- BaAg2 [No. 191]: HSE06 volume per atom 31 Å^3/atom [observed: BaAg2 (Imma): volume = 27.99 Å³/atom (293 K, diffraction)]
- ZnSiO3 [Cmcm]: SevenNet-l3i5 (machine-learned potential) lowest q = 0 optical phonon frequency ν_opt (minus sign if imaginary) 40.29 cm⁻¹
- Mn3Pd5 [P2/m]: BEEF-vdW net spin moment 0.0 μ_B/atom
- CuInSn6 [R-3]: PET-MAD-S 1.6 (machine-learned potential) (remark: doubtful: it relaxed to a cell whose proportions differ from the given one's by over 8%) volume per atom 26 Å^3/atom
- Pt6AgAuZn4 [I4/mmm]: PBEsol lowest q = 0 optical phonon frequency ν_opt (minus sign if imaginary) 58.37 cm⁻¹
- Sc2CrAuC [No. 65], up-up-down magnetic order: HSE06 N(E) within ~0.4 eV of EF 0.290 states/eV per atom, spin polarization near the Fermi level 2.81 %, highest spin magnetic moment among all atomic sites 2.359 μ_B
- chalcopyrite silver indium diselenide, +0.8% uniaxial strain parallel to [001]: r2SCAN median of the optical transition energies 4.139 eV, strain energy 0.120 meV atom⁻¹, uniaxial stress (tension positive) 0.173 GPa
- LaAuO2 [No. 58]: HSE06 distance from Au to its farthest first-shell neighbor 2.000 Å
- BaIn2O4 [P21/m], +1.6% biaxial strain in the (100) plane, other dimensions held: revTPSS theoretical Eg (direct) 2.247 eV [observed: unstrained BaIn2O4 (monoclinic, P21/c): band gap = 2.8 eV (powder, diffuse reflectance)]
- ordered SnS0.2Se0.6Te0.2 [No. 107], -1% uniaxial strain parallel to [001]: r2SCAN strain energy 0.722 meV atom⁻¹, uniaxial stress (tension positive) -0.774 GPa
- Sc4TeSe5 [C2]: GW (G₀W₀@HSE06) theoretical bandgap 2.2 eV
- GeBi2S2Te2 [No. 44], under 2 GPa: PBEsol volume per atom 28 Å^3/atom
- CuSnCl3 [No. 6]: PBEsol (remark: without LO-TO splitting) top zone-centre optical mode 269 cm⁻¹
- Fe4CoPt3 [P4/mmm]: PET-OMat-S (machine-learned potential) arithmetic mean of the Voigt and Reuss shear moduli 77.41 GPa, Young's modulus (Voigt–Reuss–Hill average) 205.3 GPa, elastic stiffness c11 306.3 GPa, elastic stiffness c12 100.9 GPa, elastic stiffness c13 171.7 GPa, elastic stiffness c33 277.9 GPa
- ordered ZnS0.25Te0.75 [No. 160]: PBEsol enthalpy of formation -0.4 eV/atom
- ordered Y3Sc0.5Al0.5N4 [No. 10]: r2SCAN enthalpy of formation -1.9 eV/atom
- BaSr2Mg3O6 [No. 5]: r2SCAN+D3(BJ)-ATM+SOC effective mass of electrons 0.43 m_e
- hcp copper [No. 194], biaxial ε∥ = +4.5%, (0001) plane: PBEsol N(E) within ~0.2 eV of EF 0.318 states/eV per atom, average vF 9.576 10⁵ m/s, strain energy 37.48 meV atom⁻¹, mean in-plane stress σ∥ (positive = tensile) 10.68 GPa
- Ba3Mo2O9 [No. 166]: GW (G₀W₀@r2SCAN) theoretical bandgap 3.6 eV
- Nb2Ta2S7Te [Pm]: rVV10 N(E) within ~0.4 eV of EF 0.676 states/eV per atom, arithmetic mean of the Voigt and Reuss shear moduli 20.53 GPa, Young's modulus (Voigt–Reuss–Hill average) 53.69 GPa, ν_VRH 0.308
- MnFe5Pd2 [No. 47], biaxial ε∥ = +1%, (001) plane: r2SCAN volume per atom 13 Å^3/atom
- Ba3ScFe2O9 [No. 164]: HSE06 highest spin magnetic moment among all atomic sites 3.464 μ_B
- Ni7Ag [No. 225]: EAM (force field) volume per atom 12 Å^3/atom
- SrCdCr2O8 [No. 119]: SCAN+rVV10 volume per atom 14 Å^3/atom